At the GGA-PBE level, CdHgSTe [#160] (+3% equibiaxial strain in (0001)) shows a lattice constant a of 4.597 Å, a lattice constant c of 21.37 Å, a density of 6.021 g/cm³, a mean distance to the nearest neighbour of 2.671 Å, a shortest distance from S to its first shell of neighbours of 2.548 Å and a longest distance from S to its first shell of neighbours of 2.746 Å.

At the GGA-PBEsol level, AuIn [R-3m] shows a lattice constant a of 3.603 Å, a lattice constant c of 11.48 Å, a density of 12.03 g/cm³ and a mean distance to the nearest neighbour of 2.827 Å.

At the GGA-PBEsol level, InGa₅N₆ [#8] (uniaxially strained by +2% along [100]) shows a lattice constant a of 12.20 Å, a lattice constant b of 3.221 Å, a lattice constant c of 7.669 Å, a density of 6.259 g/cm³, a mean distance to the nearest neighbour of 1.964 Å and a shortest distance from Ga to its first shell of neighbours of 1.930 Å.

According to GGA-PBEsol, WCu₉Al₂ [#164] (pressurized to 2.5 GPa) has a lattice constant a of 4.079 Å, a lattice constant c of 10.00 Å, a density of 9.326 g/cm³, a mean distance to the nearest neighbour of 2.458 Å and a mean distance from the W site to its 8 nearest neighbours of 2.533 Å.

According to PBE+D3(BJ), In8Te2Se5S [P3m1] has a lattice constant a of 4.076 Å, a lattice constant c of 33.58 Å, a density of 5.502 g/cm³ and a mean distance to the nearest neighbour of 2.687 Å.

At the GGA-PBEsol level, GaAlN2 [P3m1] (P3m1 order with 50% unlike pairs) shows a lattice constant a of 3.146 Å, a lattice constant c of 10.19 Å, a density of 4.742 g/cm³ and a mean distance to the nearest neighbour of 1.909 Å.

At the GGA-PBEsol level, GaNbO4 [Cmmm] shows a lattice constant a of 6.481 Å, a lattice constant b of 6.690 Å, a lattice constant c of 3.014 Å, a density of 5.760 g/cm³ and a mean distance to the nearest neighbour of 1.975 Å.

According to r2SCAN+D3(BJ), orthorhombic antimony selenide [#62] has a lattice constant a of 12.00 Å, a lattice constant b of 3.987 Å, a lattice constant c of 11.53 Å, a density of 5.784 g/cm³, a mean distance to the nearest neighbour of 2.647 Å and a shortest distance from Se to its first shell of neighbours of 2.600 Å. In the lab, it shows a = 11.788, b = 3.979, c = 11.635 Å (300 K, powder XRD, on the paper's own axes) and a density of 5.848 g/cm³.

At the PBE+U level, Sr₂FeAlO₅ [#46] shows a lattice constant a of 15.09 Å, a lattice constant b of 5.793 Å and a lattice constant c of 5.562 Å.

At the PBE+D3(BJ) level, bismuth tellurochloride [#186] (+1.5% equibiaxial strain in (0001)) shows a lattice constant a of 4.307 Å, a lattice constant c of 12.23 Å, a density of 6.286 g/cm³, a mean distance to the nearest neighbour of 2.999 Å, a shortest distance from Cl to its first shell of neighbours of 2.983 Å and a longest distance from Cl to its first shell of neighbours of 2.983 Å. In experiments on BiTeCl (hexagonal layered low-pressure phase, P63mc), a = 4.245, c = 12.399 Å (single crystal, single-crystal XRD).

According to PBE+D3(BJ), ordered GaSe₀.₅S₀.₅ [#156] has a lattice constant a of 3.693 Å, a lattice constant c of 31.31 Å, a density of 4.498 g/cm³, a mean distance to the nearest neighbour of 2.417 Å, a shortest distance from Se to its first shell of neighbours of 2.458 Å and a longest distance from Se to its first shell of neighbours of 2.460 Å.

At the rev-vdW-DF2 level, AlBN₂ [#8] shows a lattice constant a of 13.48 Å, a lattice constant b of 2.716 Å, a lattice constant c of 7.034 Å, a density of 2.908 g/cm³, a mean distance to the nearest neighbour of 1.593 Å and a β of the conventional cell of 118.9 °.

At the GGA-PBE level, m-hafnium oxide (+3% equibiaxial strain in (100)) shows a lattice constant a of 5.057 Å, a lattice constant b of 5.374 Å, a lattice constant c of 5.503 Å, a density of 9.486 g/cm³ and a strain normal to the (100) plane of -2.142 %. When HfO2 (P21/c) is measured, a = 5.116, b = 5.172, c = 5.295 Å (on the paper's own axes). When unstrained HfO2 (monoclinic, baddeleyite type, P21/c) is measured, the density is 10.108 g/cm³ (298 K, X-ray density).

According to GGA-PBEsol, zirconium nitride [#194] (uniaxially strained by +1% along [0001]) has a lattice constant a of 3.162 Å, a lattice constant c of 5.705 Å, a density of 7.073 g/cm³, a mean distance to the nearest neighbour of 2.317 Å, a shortest distance from N to its first shell of neighbours of 2.317 Å and a longest distance from N to its first shell of neighbours of 2.317 Å. When unstrained ZrN (fcc, Fm-3m) is measured, the density is 7.09 g/cm³.

According to GGA-PBEsol, InGaPSb [#156] (-0.5% equibiaxial strain in (0001)) has a lattice constant a of 4.204 Å, a lattice constant c of 6.975 Å, a density of 5.246 g/cm³, a mean distance to the nearest neighbour of 2.477 Å, a shortest distance from Ga to its first shell of neighbours of 2.365 Å and a longest distance from Ga to its first shell of neighbours of 2.609 Å.

At the GGA-PBEsol level, ordered RuGe₀.₅Si₀.₅ [#4] (-1% equibiaxial strain in (001)) shows a lattice constant a of 4.705 Å, a lattice constant b of 4.713 Å, a lattice constant c of 4.824 Å, a density of 9.404 g/cm³, a mean distance to the nearest neighbour of 2.404 Å and a shortest distance from Ge to its first shell of neighbours of 2.427 Å.